Calculated properties

GFN1-xTB (tight binding) predicts that ordered GaSb0.25As0.75 in P-43m has a volume per atom of 25.3 Å3/atom.
DFT-LDA gives GaAlO3 in Pmn21 (-0.5% biaxial strain in the (001) plane) a calculated energy band gap of 2.48 eV. As measured, GaAlO3 (alloy, R-3c) has a band gap of 6.45 eV (film, XPS energy-loss onset).
MACE-MPA-0 (machine-learned potential) gives PtZn in R-3m a volume per atom of 15.0 Å3/atom. Experiment gives PtZn (P4/mmm) a volume of 14.40 Å³/atom (diffraction).
HSE03 gives FeOCl in P2/c (-0.5% uniaxial strain along [100]) a calculated energy band gap of 2.65 eV. Experiment gives unstrained FeOCl (Pmmn) a band gap of 1.9 eV.